Calculated properties

Ba2Nb5O9 (P4/mmm), +2.25% biaxial strain in the (100) plane / HSE06 / volume per atom 13.7 Å³/atom; vs measured: unstrained Ba2Nb5O9 (P4/mmm): volume = 13.29 Å³/atom (diffraction)
Rb2NaFeBr6 (Fm-3m) / mBEEF (remark: not the ground state) / net magnetization 0.50 μ_B/atom
CaInAlSe4 (I-4) / SevenNet-0 (machine-learned potential) (remark: doubtful: it relaxed to a cell whose proportions differ from the given one's by over 8%) / frequency of the lowest Γ-point optical mode (negative values denote imaginary frequencies) 53.45 cm⁻¹
Mo2ReSnS8 (Amm2) / r²SCAN (remark: doubtful: it includes the strain energy of another functional's geometry) / enthalpy of formation -0.52 eV/atom
HfMn2P2 (I4/mmm) / PBEsol / enthalpy of formation -0.93 eV/atom
TaWIr3Co3 (Amm2), at 5 GPa / PBEsol+DMFT / largest paramagnetic-state d-shell local moment at long times 0.291 μB / maximum instantaneous local moment of a d shell 1.484 μB / mass enhancement m*/m 1.438
Li5HF4 (R-3m), +4.5% biaxial strain in the (0001) plane / HSE06 / volume per atom 8.7 Å³/atom
HfVSeTe3 (Pm) / rVV10 / enthalpy of formation -0.60 eV/atom